| Compound | Symmetry | Case | Method | Remark | Result | measured |
|---|---|---|---|---|---|---|
| W<sub>2</sub>Nb | I4/mmm | - | r2SCAN | - | DOS within ~0.2 eV of E<sub>F</sub> 0.376 states/eV per atom; ⟨v<sub>F</sub>⟩ 8.421 10⁵ m/s; directionally averaged bare plasma frequency 6.918 eV; ω<sub>p</sub> (basal plane) 7.133 eV; c-axis Drude plasma frequency 6.466 eV; orientation-averaged ρλ product 9.730 10⁻¹⁶ Ω m² | - |
| A15 InNb<sub>3</sub> | - | - | rVV10 | - | DOS within ~0.2 eV of E<sub>F</sub> 1.588 states/eV per atom | - |
| TiHfCO | P4/mmm | - | PBE | - | DOS within ~0.2 eV of E<sub>F</sub> 0.398 states/eV per atom; ⟨v<sub>F</sub>⟩ 6.107 10⁵ m/s | - |
| WHfC | P3m1 | - | r2SCAN | - | DOS within ~0.2 eV of E<sub>F</sub> 0.242 states/eV per atom; ⟨v<sub>F</sub>⟩ 2.391 10⁵ m/s; Voigt–Reuss–Hill shear modulus 129.3 GPa; E<sub>Hill</sub> 330.7 GPa; elastic stiffness coefficient c<sub>11</sub> 437.6 GPa; elastic stiffness coefficient c<sub>12</sub> 163.9 GPa | - |
| iridium | - | - | AM05 | - | DOS within ~0.2 eV of E<sub>F</sub> 0.906 states/eV per atom; ⟨v<sub>F</sub>⟩ 7.978 10⁵ m/s; Voigt–Reuss–Hill shear modulus 249.9 GPa; E<sub>Hill</sub> 618.0 GPa; elastic stiffness coefficient c<sub>11</sub> 654.6 GPa; elastic stiffness coefficient c<sub>12</sub> 259.3 GPa | shear modulus = 214 GPa, Young's modulus = 528 GPa (fcc, 293 K), C11 = 599.47 GPa (single crystal, 298 K), C12 = 242 GPa (single crystal, 300 K) |
| SrAl2Ge2 | P-3m1 | on the lattice of SrAl2Si2 | WC | - | DOS within ~0.2 eV of E<sub>F</sub> 0.118 states/eV per atom | - |
| SnPt<sub>2</sub>Sc | Fm-3m | - | PBEsol | - | DOS within ~0.2 eV of E<sub>F</sub> 0.516 states/eV per atom; ⟨v<sub>F</sub>⟩ 6.477 10⁵ m/s; elastic stiffness coefficient c<sub>11</sub> 157.5 GPa; elastic stiffness coefficient c<sub>12</sub> 165.1 GPa; elastic stiffness coefficient c<sub>44</sub> 58.05 GPa | - |
| Pd<sub>2</sub>CaP<sub>2</sub> | I4/mmm | on the lattice of SrPd2P2 | LDA | - | DOS within ~0.2 eV of E<sub>F</sub> 0.367 states/eV per atom | - |
| TiWRuCu | P4mm | - | WC | - | DOS within ~0.2 eV of E<sub>F</sub> 0.470 states/eV per atom; ⟨v<sub>F</sub>⟩ 3.695 10⁵ m/s | - |
| delta-titanium hydride | - | -4.5% biaxial strain in the (001) plane | LDA | - | DOS within ~0.2 eV of E<sub>F</sub> 0.285 states/eV per atom; ⟨v<sub>F</sub>⟩ 2.908 10⁵ m/s; directionally averaged bare plasma frequency 3.162 eV; ω<sub>p</sub> (basal plane) 3.365 eV; c-axis Drude plasma frequency 2.709 eV; orientation-averaged ρλ product 17.76 10⁻¹⁶ Ω m² | - |
| TiN | Fm-3m | on the lattice of TiC | r2SCAN | - | DOS within ~0.2 eV of E<sub>F</sub> 0.452 states/eV per atom; ⟨v<sub>F</sub>⟩ 6.724 10⁵ m/s; directionally averaged bare plasma frequency 7.403 eV; orientation-averaged ρλ product 6.268 10⁻¹⁶ Ω m² | unstrained TiN (Fm-3m): plasma energy = 7 eV |
| Zn<sub>2</sub>CaSb<sub>2</sub> | P-3m1 | +2% biaxial strain in the (0001) plane, other dimensions held | PBEsol | doubtful | DOS within ~0.2 eV of E<sub>F</sub> 0.059 states/eV per atom | - |
| D022 tantalum trialuminide | - | at 6 GPa | PBE | - | DOS within ~0.2 eV of E<sub>F</sub> 0.151 states/eV per atom; ⟨v<sub>F</sub>⟩ 3.549 10⁵ m/s | - |
| rock-salt cadmium telluride | Fm-3m | - | PBE | - | DOS within ~0.2 eV of E<sub>F</sub> 0.446 states/eV per atom; ⟨v<sub>F</sub>⟩ 5.285 10⁵ m/s | - |
| AlCu | R-3m | - | r2SCAN+rVV10 | - | DOS within ~0.2 eV of E<sub>F</sub> 0.294 states/eV per atom | - |
| ZrTiHf2N4 | I-4m2 | - | PBEsol | - | DOS within ~0.2 eV of E<sub>F</sub> 0.348 states/eV per atom; Voigt–Reuss–Hill shear modulus 170.4 GPa; E<sub>Hill</sub> 424.7 GPa; elastic stiffness coefficient c<sub>11</sub> 610.1 GPa; elastic stiffness coefficient c<sub>12</sub> 116.7 GPa; elastic stiffness coefficient c<sub>13</sub> 113.5 GPa | - |
| fluorite-type Ga<sub>2</sub>Au | - | at 10 GPa | PBE+D3 | - | DOS within ~0.2 eV of E<sub>F</sub> 0.268 states/eV per atom; ⟨v<sub>F</sub>⟩ 11.73 10⁵ m/s | - |
| Au | Fm-3m | at 2 GPa | PBE+D3 | - | DOS within ~0.2 eV of E<sub>F</sub> 0.281 states/eV per atom; ⟨v<sub>F</sub>⟩ 13.48 10⁵ m/s; directionally averaged bare plasma frequency 8.995 eV; orientation-averaged ρλ product 8.340 10⁻¹⁶ Ω m² | Au (Fm-3m) at ambient pressure: plasma energy = 8.6 eV (Drude model) |
| Al<sub>2</sub>Ta<sub>3</sub>TiC<sub>2</sub> | P3m1 | on the lattice of TiW3Al2C2 | BLYP | - | DOS within ~0.2 eV of E<sub>F</sub> 0.322 states/eV per atom | - |
| C15 Zn<sub>2</sub>Zr | - | -1% uniaxial strain along [001] | PBE | - | DOS within ~0.2 eV of E<sub>F</sub> 1.229 states/eV per atom | - |
| CuTi | Pmma | - | PBEsol | - | DOS within ~0.2 eV of E<sub>F</sub> 1.117 states/eV per atom; ⟨v<sub>F</sub>⟩ 2.734 10⁵ m/s; spin polarization P close to the Fermi level 2.37 %; Voigt–Reuss–Hill shear modulus 46.28 GPa; E<sub>Hill</sub> 125.2 GPa; maximum local spin moment 0.085 μB | CuTi (amorphous): Young's modulus = 96.7 GPa (293 K) |
| Ti2CGe MAX phase | P63/mmc | at 6 GPa | LDA | doubtful | DOS within ~0.2 eV of E<sub>F</sub> 0.367 states/eV per atom | - |
| RuWHfC | P-6m2 | - | SCAN | - | DOS within ~0.2 eV of E<sub>F</sub> 0.436 states/eV per atom | - |
| In<sub>3</sub>BSb<sub>4</sub> | P-43m | - | LDA | - | DOS within ~0.2 eV of E<sub>F</sub> 0.080 states/eV per atom | - |
| TaRu<sub>2</sub>Nb | Fm-3m | - | LDA | - | DOS within ~0.2 eV of E<sub>F</sub> 1.513 states/eV per atom; ⟨v<sub>F</sub>⟩ 3.114 10⁵ m/s | - |
| Ti<sub>2</sub>NbC<sub>3</sub> | P-3m1 | - | WC | - | DOS within ~0.2 eV of E<sub>F</sub> 0.278 states/eV per atom | - |
| Al<sub>3</sub>Cu<sub>2</sub>Ni | P4/mmm | - | r2SCAN | - | DOS within ~0.2 eV of E<sub>F</sub> 0.195 states/eV per atom | - |
| Ti2NbCN2 | I4/mmm | - | r2SCAN | - | DOS within ~0.2 eV of E<sub>F</sub> 0.342 states/eV per atom; Voigt–Reuss–Hill shear modulus 204.5 GPa; E<sub>Hill</sub> 499.3 GPa; elastic stiffness coefficient c<sub>11</sub> 560.8 GPa; elastic stiffness coefficient c<sub>12</sub> 212.9 GPa; elastic stiffness coefficient c<sub>13</sub> 121.5 GPa | - |
| InGaNSb | R3m | - | PBEsol | - | DOS within ~0.2 eV of E<sub>F</sub> 0.212 states/eV per atom; directionally averaged bare plasma frequency 3.016 eV; ω<sub>p</sub> (basal plane) 3.380 eV; orientation-averaged ρλ product 34.01 10⁻¹⁶ Ω m²; (ρλ)_ab 28.73 10⁻¹⁶ Ω m² | - |
| Mo | Im-3m | +4.5% shear strain between [110] and [001] | PBEsol | - | DOS within ~0.2 eV of E<sub>F</sub> 0.610 states/eV per atom; ⟨v<sub>F</sub>⟩ 8.144 10⁵ m/s; directionally averaged bare plasma frequency 8.874 eV; orientation-averaged ρλ product 5.807 10⁻¹⁶ Ω m²; E(ε) − E(0) 10.87 meV atom⁻¹; shear stress component 4.783 GPa | Mo (Im-3m): product of resistivity and mean free path = 6.2 10⁻¹⁶ Ω m² (film, 295 K, by Fuchs' model, Fuchs-Sondheimer fit of resistivity against thickness); unstrained Mo (Im-3m): plasma energy = 7.2 eV (295 K, Drude fit) |
| ScCu2Ga | Fm-3m | on the lattice of ScNi2Ga | PBEsol | - | DOS within ~0.2 eV of E<sub>F</sub> 0.320 states/eV per atom; ⟨v<sub>F</sub>⟩ 6.086 10⁵ m/s; Voigt–Reuss–Hill shear modulus 59.77 GPa; E<sub>Hill</sub> 159.8 GPa; elastic stiffness coefficient c<sub>11</sub> 203.7 GPa; elastic stiffness coefficient c<sub>12</sub> 142.9 GPa | - |
| rock-salt titanium carbide | - | +0.8% biaxial strain in the (110) plane | r2SCAN | - | DOS within ~0.2 eV of E<sub>F</sub> 0.131 states/eV per atom; directionally averaged bare plasma frequency 3.815 eV; orientation-averaged ρλ product 23.24 10⁻¹⁶ Ω m²; E(ε) − E(0) 2.261 meV atom⁻¹; mean in-plane stress σ<sub>∥</sub> (positive = tensile) 4.440 GPa | - |